First-principles data

At the r2SCAN meta-GGA level, the monoclinic TaLaN3 (100) surface (P21/c, #14) (remark: may be polar) shows a surface energy σ of 1.22 J/m².
At the GGA-PBEsol level, the tetragonal Ga3Nb5 (101) surface (I4/mcm, #140) shows a surface energy σ of 2.35 J/m².
At the Boltzmann equation in r2SCAN+rVV10 level, GdTe3 (Cmcm) shows a relative coherence contribution to the lattice thermal conductivity at 300 K (BTE, r2SCAN) of 3.58 % and a mode-averaged phonon linewidth normalized by frequency at 300 K with the r2SCAN meta-GGA of 1.2 %.
At the r2SCAN, from the optical spectrum level, gamma-zirconium monohydride shows an intraband plasma frequency of 3.96 eV.
According to Boltzmann equation in r2SCAN+U, with Ca's mass set to 89, monoclinic MoTaCa2O6 (P21/c, #14) (temperature: 300, grain: 50, mass of: Ca, mass: 89.0) (remark: without scattering by spins) has a κ_ph along b (300 K, Peierls–Boltzmann equation, r²SCAN+U, mass substitution on one element) of 5.84 W/mK, a κ_L along c at 300 K (r2SCAN+U BTE, modified mass for one element) of 5.97 W/mK and an average lattice thermal conductivity for a grain size of 50 nm at 300 K (BTE, r2SCAN+U, atomic mass of one element changed) of 3.09 W/mK.
According to r2SCAN meta-GGA, orthorhombic Al2Mg5Ba (Immm, #71) has a mass per unit volume of 2.47 g/cc, an energy relative to competing phases of 20 meV per atom and a Fermi-level density of states of 0.39 per eV per atom.
At the r2SCAN meta-GGA level, tetragonal BaLaCuO5B (P4bm, #100) shows a V/N of 13.0 Å^3/atom. When BaLaCuO5B (P4bm) is measured, the volume is 12.96 Å³/atom (diffraction).
At the r2SCAN meta-GGA level, monoclinic HgMg2Te3 (Cc, #9) shows an electronic contribution to the dielectric constant of 6.61, a lowest zone-center optical phonon frequency of 25 1/cm and a maximum phonon frequency ω_max at Γ (with NAC) of 275 1/cm.
According to AMSET without the carriers' screening of phonons (r2SCAN's bands fitted to HSE06's, with spin-orbit coupling), CaAg2GeS4 (P-42m) has a fraction of electron scattering due to polar phonons in the pure crystal at 600 K of 87 %, a thermoelectric power factor (PF) anisotropy ratio, best/worst axis, with electron doping optimised for the best axis (AMSET, T = 600 K) of 1.0, a maximum n-type power factor along the best axis at 600 K (AMSET) of 6.9 μW/(cm K²), an electrical conductivity at an electron concentration of 10¹⁹ cm⁻³ and 600 K (AMSET) of 46 S/cm and an electron drift mobility μ computed using AMSET at a carrier density of 10¹⁹ cm⁻³ and 600 K of 28 cm² V⁻¹ s⁻¹.
At the r2SCANh level, GaNaGe2O6 pyroxene shows a calculated minimum direct band gap of 4.92 eV, a mass per unit volume of 4.90 g/cc and an energy relative to competing phases of -8 meV per atom.
According to HSE06 hybrid DFT, tetragonal AlZn2NaS4 (I-42m, #121) has a calculated band gap of 3.65 eV.
According to r2SCAN+rVV10, LaGaBiSb (C2221) has an a* minus b* in the CIE L*a*b* colour space of 2.1.
According to AMSET without the carriers' screening of phonons (r2SCAN's bands fitted to HSE06's, with spin-orbit coupling), tetragonal AlInCdTe4 (I-4, #82) has a fraction of electron scattering due to polar phonons in the pure crystal at 900 K of 96 %, a thermoelectric power factor (PF) anisotropy ratio, best/worst axis, with electron doping optimised for the best axis (AMSET, T = 900 K) of 6.4, a maximum n-type power factor along the best axis at 900 K (AMSET) of 20.8 μW/(cm K²), an electrical conductivity at an electron concentration of 10¹⁹ cm⁻³ and 900 K (AMSET) of 24 S/cm and an electron drift mobility μ computed using AMSET at a carrier density of 10¹⁹ cm⁻³ and 900 K of 15 cm² V⁻¹ s⁻¹.
At the strained cells' stresses (r2SCAN+rVV10) level, zinc-blende Ge0.5Si0.5 (F-43m, #216) shows a longitudinal modulus C_L as entered in AMSET of 171 GPa.
At the r2SCAN+rVV10 level, monoclinic NbTlCl6 (C2/c, #15) shows a calculated band gap of 2.38 eV.
At the GGA-PBEsol level, orthorhombic Er3CSe2 (Immm, #71) shows a ρ(300 K) for 8 nm × 8 nm wire of 60.7 micro-ohm cm.
At the HSE06 hybrid DFT level, rhombohedral Al4CdAs4Se (R3m, #160) shows a calculated minimum direct band gap of 2.42 eV and a calculated electronic band gap E_g with SOC included of 2.12 eV.
At the HSE06 hybrid DFT level, ZnInGaTe4 (I-4) shows a calculated band gap of 1.84 eV.
According to r2SCAN meta-GGA, stannite copper magnesium tin selenide has a V/N of 24.0 Å^3/atom.
At the r2SCAN meta-GGA level, tetragonal InAuSe2 (I-42m, #121) shows a calculated band gap of 1.85 eV.
According to HSE06 hybrid DFT, rhombohedral ordered In0.5Al0.5Sb (R3m, #160) has a calculated minimum direct band gap of 1.11 eV, a mass per unit volume of 4.99 g/cc and an energy relative to competing phases of 17 meV per atom.
According to phonons at Γ and the response to a field (r2SCAN+rVV10), monoclinic CdCu2GeTe2S2 (C2, #5) (temperature: 600, bands: hse06, carriers: holes, doping: 19) has an AMSET input static dielectric constant ε_0 of 13.8 and a polar phonon effective energy ħω_eff of 24 meV.
At the HSE06 hybrid DFT level, trigonal Cd2MgO3 (P-3m1, #164) shows a magnetic moment of 0.00 μ_B/atom.
At the r2SCAN with the coupling to phonons level, cubic AgCu7 (Fm-3m, #225) shows a r2SCAN Sommerfeld coefficient of 6.08 mJ/(mol K²).
According to Ziman's formula (on r2SCAN's electron-phonon coupling, with PBEsol's spin-orbit correction), tetragonal Mo8Ta (I4/mmm, #139) has a phonon-limited TCR at 300 K (r2SCAN, including any SOC correction) of 0.382 % per K.
According to r2SCAN meta-GGA, rhombohedral lithium scandate (R-3m, #166) has an electronic part of the relative permittivity at the r²SCAN level of 3.84.
At the strained cells' levels (r2SCAN, without spin-orbit coupling) level, monoclinic Al2Cu2Te3S (C2, #5) shows a hole deformation potential Ξ_h of 1.3 eV.
According to r2SCAN+U, triclinic Fe5P4O16 (P-1, #2) has a V/N of 11.5 Å^3/atom.
According to r2SCAN meta-GGA, Fe2Co3Si (Cmmm) has an avg. imaginary dielectric constant from band-to-band transitions (800–2500 nm) of 23.7, a ⟨σ_abs⟩/V over the 700–1350 nm band for a small sphere in H₂O of 6.2 μm² per μm³ and a ⟨σ_abs⟩/V over the 400–700 nm band for a small sphere in H₂O of 12.4 μm² per μm³.
According to Meep, on r2SCAN, tetragonal OsCuBa2O6 (I4/mmm, #139) has an extinction ratio of the wire-grid polariser at a wavelength of 365 nm of 14.8 dB and a WGP transmittance at 365 nm of 68 %.
At the DFT-LDA level, the cubic Zn9Cu7 (110) surface (Pm-3m, #221) shows a surface energy σ of 1.45 J/m².
According to r2SCAN, from the optical spectrum, ε-Fe2N-type divanadium carbide has an intraband plasma frequency of 2.91 eV.